marcasite-type RuTe2 (Pnnm)
functional: GW (G0W0 from r2SCAN)
calculated direct band gap: 1.43 eV
Z_VBM: 0.78
quasiparticle weight at the conduction band minimum: 0.74
calculated SOC-corrected band gap: 0.75 eV
calculated direct gap E_g,dir with spin-orbit coupling included: 1.48 eV
measured: RuTe2 (phase not stated): band gap = 0.25 eV

BaCrO4 (Pnma), on the r2SCAN structure
functional: G0W0 from r2SCAN, plus r2SCAN's shift by spin-orbit coupling
calculated direct band gap: 5.10 eV
measured: optical gap = 2.63 eV (at an unstated temperature)

K₂NpRh₂S₆ (C2/m)
functional: r²SCAN
calculated direct band gap: 1.01 eV

Ag₂In₂S₃Se (C2)
functional: GW (G0W0 from r2SCAN)
calculated direct band gap: 1.56 eV
calculated SOC-corrected band gap: 1.55 eV
calculated direct gap E_g,dir with spin-orbit coupling included: 1.55 eV

MnO₆RhSb (C2/c)
functional: HSE
calculated direct band gap: 0.92 eV

NaBa2Cu3S5 (C2/m), on the r2SCAN structure
functional: G0W0 from PBE
calculated direct band gap: 2.51 eV

Ag₂GeSSe₂ (Cmc2₁)
functional: GW (G0W0 from r2SCAN)
calculated direct band gap: 1.49 eV
calculated SOC-corrected band gap: 1.26 eV
calculated direct gap E_g,dir with spin-orbit coupling included: 1.46 eV

AcCeO₈Pa₂ (I4̄m2)
functional: HSE
calculated direct band gap: 1.80 eV

hexagonal Br₃La, based on the r²SCAN-rVV10 crystal structure
functional: G0W0 from PBE
calculated direct band gap: 5.42 eV
measured: optical gap = 5.4 eV (10 K, synchrotron luminescence excitation spectra)

pyrite FeS₂, at the r2SCAN geometry
functional: G0W0 from PBE
calculated direct band gap: 0.82 eV

Ca₅P₃ (I4/mcm)
functional: HSE
calculated direct band gap: 1.04 eV

BaIn₂La₂S₇ (Pbam), at the r2SCAN geometry
functional: HLE17
calculated direct band gap: 1.72 eV

BaFPZn (P4/nmm)
functional: GW (G0W0 from r2SCAN)
calculated direct band gap: 1.59 eV

BaO₈SeV₂ (Pnma), at the r2SCAN geometry
functional: evGW0
calculated direct band gap: 3.93 eV
measured: band gap = 2.13 eV (powder, UV-vis diffuse reflectance)

CuLaOSe (P4/nmm), at the r2SCAN geometry
functional: G0W0 from r2SCAN
calculated direct band gap: 2.82 eV
measured: band gap = 2.8 eV (ZrCuSiAs type)

N₂PSr₆ (R3̄)
functional: r2SCAN+rVV10
calculated direct band gap: 0.57 eV